Calculated properties

With PBE+D3(BJ), we obtain for trigonal Se in P3221 (at 1.5 GPa) a lattice constant a of 3.948 Å, a lattice constant c of 5.150 Å, a density of 5.660 g/cm³, a mean distance to the nearest neighbour of 2.456 Å, a shortest distance from Se to its first shell of neighbours of 2.456 Å and a longest distance from Se to its first shell of neighbours of 2.456 Å. In the lab, Se (P3121) at ambient pressure shows a = 4.366, c = 4.954 Å (powder, X-ray diffraction reference card). In the lab, Se (hexagonal (metallic), P3121) at ambient pressure shows a density of 4.79 g/cm³.
With GGA-PBE, we obtain for Pd3Ni3Mn2N2 in P4mm (-1.6% uniaxial strain along [001]) a lattice constant a of 4.026 Å, a lattice constant c of 7.784 Å, a density of 8.335 g/cm³, a mean distance to the nearest neighbour of 2.095 Å, a shortest distance from N to its first shell of neighbours of 1.809 Å and a longest distance from N to its first shell of neighbours of 2.091 Å.
Calculations on GaBN₂ in P6̄2m, hexagonal with r2SCAN+rVV10 yield a lattice constant a of 4.928 Å, a lattice constant c of 6.408 Å, a density of 4.013 g/cm³ and a mean distance to the nearest neighbour of 1.559 Å.
With GGA-PBE, we obtain for Fe₃Nb₃Si₅Ge in Immm, orthorhombic a lattice constant a of 5.104 Å, a lattice constant b of 7.610 Å and a lattice constant c of 16.63 Å.
With GGA-PBE, we obtain for CuPt in P4/mmm, tetragonal a lattice constant a of 2.770 Å, a lattice constant c of 3.632 Å, a density of 15.41 g/cm³, a mean distance to the nearest neighbour of 2.671 Å, a shortest distance from Pt to its first shell of neighbours of 2.671 Å and a longest distance from Pt to its first shell of neighbours of 2.770 Å. When CuPt (rhombohedral mineral, R-3m) is measured, the density is 15.63 g/cm³ (calculated from X-ray cell).
With GGA-PBEsol, we obtain for Ti₂SO in Imm2, orthorhombic (uniaxial strain ε = -1% along [100]) a lattice constant a of 2.956 Å, a lattice constant b of 6.119 Å, a lattice constant c of 5.343 Å, a density of 4.941 g/cm³, a mean distance to the nearest neighbour of 2.225 Å and a shortest distance from O to its first shell of neighbours of 2.183 Å.
Calculations on FeNiB in Ima2 with GGA-PBEsol yield a lattice constant a of 4.186 Å, a lattice constant b of 4.987 Å, a lattice constant c of 4.958 Å, a density of 8.043 g/cm³, a mean distance to the nearest neighbour of 2.112 Å and a shortest distance from Fe to its first shell of neighbours of 2.125 Å.
Calculations on LaVRe₂Si in C2/m, monoclinic with GGA-PBE yield a lattice constant a of 22.58 Å, a lattice constant b of 4.165 Å, a lattice constant c of 4.155 Å and a β of the conventional cell of 100.6 °.
Calculations on Li2ReMoO6 in R-3 with GGA-PBE yield a lattice constant a of 5.169 Å, a lattice constant c of 13.58 Å, a density of 6.216 g/cm³ and a mean distance to the nearest neighbour of 1.966 Å.
Calculations on AgCu₃InBi in P6̄m2, hexagonal with GGA-PBE yield a lattice constant a of 4.676 Å, a lattice constant c of 5.869 Å, a density of 9.300 g/cm³ and a mean distance to the nearest neighbour of 2.656 Å.
Calculations on WTiO₄ in Cmmm, orthorhombic with GGA-PBE yield a lattice constant a of 6.681 Å, a lattice constant b of 6.919 Å, a lattice constant c of 2.873 Å, a density of 7.395 g/cm³ and a mean distance to the nearest neighbour of 1.990 Å.
With r2SCAN+rVV10, we obtain for Mo2STe3 in Imm2 (+0.5% biaxial strain in the (010) plane) a lattice constant a of 3.460 Å, a lattice constant b of 28.21 Å, a lattice constant c of 5.967 Å, a density of 6.920 g/cm³, a mean distance to the nearest neighbour of 2.621 Å and a shortest distance from Te to its first shell of neighbours of 2.702 Å.